First-principles data

compound & symmetry & case & functional & result & observed \\
\hline
S$_{2}$Se$_{2}$SnTi & P3m1, trigonal & - & rev-vdW-DF2 & computed VBM–CBM gap 0.00 eV & - \\
SbAlP2 & P-4m2 & - & MACE-MPA-0 (machine-learned potential) & lowest optical phonon frequency at Γ (imaginary shown as negative) 81.35 cm-1 & - \\
TaW2N3 & P-6m2 & -1% uniaxial strain along [0001] & DFT (PBEsol) & unit-cell edge length a 2.885 Å; c-axis length 17.04 Å; theoretical density 15.96 g/cc; average distance from each atom to its closest neighbor 2.178 Å; shortest N nearest-neighbour distance 2.154 Å; distance from nitrogen to the furthest atom in its first coordination sphere 2.215 Å & - \\
AlN & - & uniaxially strained by -2% along [0001] & PET-OMat-S (machine-learned potential) & E(ε) − E(0) 4.337 meV per atom; tension-positive uniaxial stress -6.207 GPa & - \\
perovskite NaO$_{3}$Sb & Pnma, orthorhombic & input space group Pnma, No. 62 & MACE-MPA-0 (machine-learned potential) & formation enthalpy -1.72 eV atom⁻¹ & - \\
LaMnSi$_{2}$ & Cmcm, orthorhombic & (100)-plane biaxial strain: -1% & DFT (PBEsol) & V/N 17.8 A^3/atom & unstrained LaMnSi2 (Cmcm): volume = 18.86 Å³/atom (293 K, diffraction) \\
ordered Ba$_{0.5}$Sr$_{0.5}$O$_{10}$ & P422, tetragonal & +2% strain along [110], no Poisson relaxation & PBE+D3(BJ) & electronic density of states near the Fermi level (within about 0.4 eV) 0.611 states/eV per atom; E(ε) − E(0) 0.369 meV per atom; tension-positive uniaxial stress 0.974 GPa & - \\
ordered CdAl$_{1.5}$Ga$_{0.5}$S$_{4}$ & C2, monoclinic & (010)-plane biaxial strain: +3% & DFT (PBEsol) & computed smallest valence-to-conduction band gap at the same k-point 2.387 eV & - \\